{"formula": "LiMgF3", "sg": "R3c", "case": "(11-20) surface", "xc": "DFT-r2SCAN", "ionization energy [eV]": 8.78}
{"formula": "B2 ScRh", "sg": "Pm-3m, #221", "case": "(1 1 1) face", "xc": "r2SCAN+rVV10", "surface energy [J/m2]": 2.27}
{"formula": "CaFeTeO6", "sg": "C2, #5", "xc": "r2SCAN+rVV10", "largest atomic moment [μB]": 3.11, "magnetisation [T]": 0.00, "lead of parallel spins over the best other order [meV per magnetic atom]": -7}
{"formula": "Ca3SiO5", "sg": "P63mc", "xc": "DFT-r2SCAN", "density [g/cm³]": 3.10, "energy above competing phases [meV/atom]": 28, "cohesive energy [eV/atom]": 6.07, "measured": "Ca3SiO5 (phase not stated): density = 3.13 g/cm³"}
{"formula": "PbY4Ti3O14", "sg": "R-3m, #166", "xc": "DFT-HSE06", "calculated band gap [eV]": 4.13}
{"formula": "CaPd4Au8", "sg": "I4/mmm, #139", "xc": "RPBE", "remark": "+1.02 eV on another face", "adsorption energy of O by RPBE [eV]": 1.291}
{"formula": "chalcopyrite CdSiP2", "xc": "r2SCAN+rVV10", "density [g/cm³]": 4.00, "energy above competing phases [meV/atom]": -121, "cohesive energy [eV/atom]": 3.60, "measured": "density = 4 g/cm³ (chalcopyrite)"}
{"formula": "Y5Ge3C", "sg": "P63/mcm, #193", "xc": "DFT-r2SCAN", "formation energy [eV/atom]": -0.86}
{"formula": "Ca2Mg2NiAs3", "sg": "P63/mmc, #194", "xc": "DFT-r2SCAN", "remark": "the magnetic order is undecided", "largest atomic moment [μB]": 0.38, "magnetisation [T]": 0.03, "size of the spin polarisation at Fermi level [%]": 69, "lead of parallel spins over the best other order [meV per magnetic atom]": 0.0}
{"formula": "Pb2Mn3O8", "sg": "C2/m, #12", "xc": "r2SCAN+U+rVV10", "shear modulus [GPa]": 39, "Young's modulus [GPa]": 101}
{"formula": "Ho3SnSe2", "sg": "C2/m, #12", "case": "without spin polarization", "xc": "r2SCAN+rVV10", "density [g/cm³]": 8.49, "states at Fermi level [per eV per atom]": 0.272}
{"formula": "monoclinic GaAlO3", "sg": "C2/m", "xc": "DFT-HSE06", "calculated least direct gap [eV]": 5.62, "measured": "GaAlO3 (alloy, R-3c): band gap = 6.45 eV (film, XPS energy-loss onset)"}
{"formula": "Ag2ZnSnSe2S2", "sg": "P1, #1", "xc": "r2SCAN+rVV10", "density [g/cm³]": 5.34, "energy above competing phases [meV/atom]": 23, "cohesive energy [eV/atom]": 3.31}
{"formula": "Sc2ON", "sg": "R-3m, #166", "case": "(10-14) face", "xc": "r2SCAN+rVV10", "work function [eV]": 2.03}
{"formula": "MoMn16Rh15Si16", "sg": "Cm, #8", "xc": "DFT-r2SCAN", "density [g/cm³]": 7.36, "energy above competing phases [meV/atom]": 27, "cohesive energy [eV/atom]": 5.12, "states at Fermi level [per eV per atom]": 0.30}
{"formula": "C6H4N2S4", "sg": "P21/c, #14", "xc": "r2SCAN+rVV10", "net magnetic moment [μB/atom]": 0.00}
{"formula": "Cd24ZnBe7O32", "sg": "Cm, #8", "xc": "DFT-HSE06", "calculated band gap with spin-orbit coupling [eV]": 1.77, "density [g/cm³]": 6.47, "energy above competing phases [meV/atom]": 72}
{"formula": "Sr12Lu23SbO48", "sg": "Cm", "xc": "DFT-r2SCAN", "density [g/cm³]": 8.34, "energy above competing phases [meV/atom]": 52, "cohesive energy [eV/atom]": 6.62}
{"formula": "baddeleyite (ZrO2)", "case": "Ti at the Zr position (Ti_Zr)", "xc": "r2SCAN, against HSE06's band edges", "defect's donor level, below the conduction-band bottom [eV]": 4.50, "defect's acceptor level, above the valence-band top [eV]": 4.03, "defect's deepest level, from the nearer band edge [eV]": 1.18, "peak of the defect's emission [eV]": 3.17, "defect's classical barrier to capture [eV]": 2.92}
{"formula": "Ti3Si2", "sg": "P4/mbm, #127", "xc": "DFT-r2SCAN", "formation energy [eV/atom]": -0.80}
{"formula": "IrO3", "sg": "R-3c, #167", "case": "interstitial H (H_i)", "xc": "DFT-r2SCAN", "binding energy of one added H atom [eV]": 1.81, "volume that one added H atom takes up [Å³]": 2.3, "change of the cell's net moment with one H atom added [μB]": 0.00}
{"formula": "La2Au3Sb", "sg": "Pmm2, #25", "xc": "r2SCAN+rVV10", "shear modulus [GPa]": 27, "Young's modulus [GPa]": 74}
{"formula": "Cd4Te2SeS", "sg": "I-4, #82", "xc": "r2SCAN+rVV10", "volume [Å³/atom]": 30.5}
{"formula": "CuAlSeS", "sg": "I212121, #24", "xc": "r2SCAN+rVV10", "net magnetic moment [μB/atom]": 0.00}